Computed values

Ti3MoRu2 (#65) was studied in PBEsol, where its electronic density of states near the Fermi level (within about 0.2 eV) equals 0.752 states/eV per atom, its G_Hill equals 89.12 GPa, its Young's modulus (Voigt–Reuss–Hill average) equals 235.0 GPa, its orientationally averaged unscreened plasma frequency equals 6.080 eV, its mean ρ0 × λ over crystal directions equals 7.232 10⁻¹⁶ Ω m² and its Poisson's ratio νH in the Hill approximation equals 0.319. Sc3Te2S2 (#12) was studied in LDA (remark: doubtful: it includes the strain energy of another functional's geometry), where its ΔEf equals -1.71 eV/atom. Ga3B2As4Sb (#44) was studied in PBEsol, where its wavenumber of the lowest-lying optical phonon at the Brillouin zone centre (negative if imaginary) equals 45.83 cm⁻¹. ZrCoNiSi2 (#119) (+2% axial strain in the [001] direction) was studied in LDA, where its net spin moment equals 0.04 μB/atom. Within r²SCAN, Hf3FeCo2Pt6 (#12) is found to have a ρ of 17.10 g cm⁻³, an avg. NN distance rNN of 2.758 Å, a unit-cell edge length a of 9.631 Å, a unit-cell edge length b of 5.563 Å, a lattice parameter c of 6.814 Å and a conventional-cell β of 90.08 deg. L12 LaSn3 (Pm-3m) was studied in HISS, where its calculated energy gap equals 0.00 eV. When it is measured, the band gap is 0 eV (a metal, no gap). Na2ZnSiS4 (#82) was studied in PBEsol (remark: without LO-TO splitting), where its highest Γ-point phonon frequency equals 512 cm⁻¹. Within r²SCAN, CdPbSb2 (#122) is found to have a ρ of 6.384 g cm⁻³, an avg. NN distance rNN of 2.852 Å, a unit-cell edge length a of 6.637 Å, a lattice parameter c of 13.30 Å and an average distance from the Pb site to its 4 nearest neighbors of 2.925 Å. Within r²SCAN+rVV10, Y3Ru2Au (#123) is found to have an electronic density of states near the Fermi level (within about 0.2 eV) of 0.488 states/eV per atom. Co2B (#140) was studied in MACE-MPA-0 (machine-learned potential), where its Γ-point frequency of the computational cell's topmost phonon branch equals 504.6 cm⁻¹. SrNb2O6 (#12) was studied in MGGAC (remark: doubtful), where its directional harmonic mean hole mass ⟨1/mh*⟩⁻¹ equals 1.418 mₑ. Ag4AuSn (#5) (-3.6% [001] uniaxial strain, lateral dimensions fixed) was studied in r²SCAN (remark: without LO-TO splitting), where its highest Γ-point phonon frequency equals 176 cm⁻¹. ordered PbS0.6Se0.4 (#166) (-4.5% [0001] uniaxial strain, lateral dimensions fixed) was studied in r²SCAN+rVV10, where its strain energy Es equals 14.73 meV/atom and its uniaxial normal stress (compression negative) equals -3.897 GPa. Within HSE06, CaMgAu2 (#12) is found to have a calculated energy gap of 0.00 eV. Within HSE06, SrAg2Se2 (#164) is found to have a calculated min. direct gap of 1.447 eV. NiIr2 (#164) was studied in PET-OMat-S (machine-learned potential), where its ΔEf equals 0.02 eV/atom.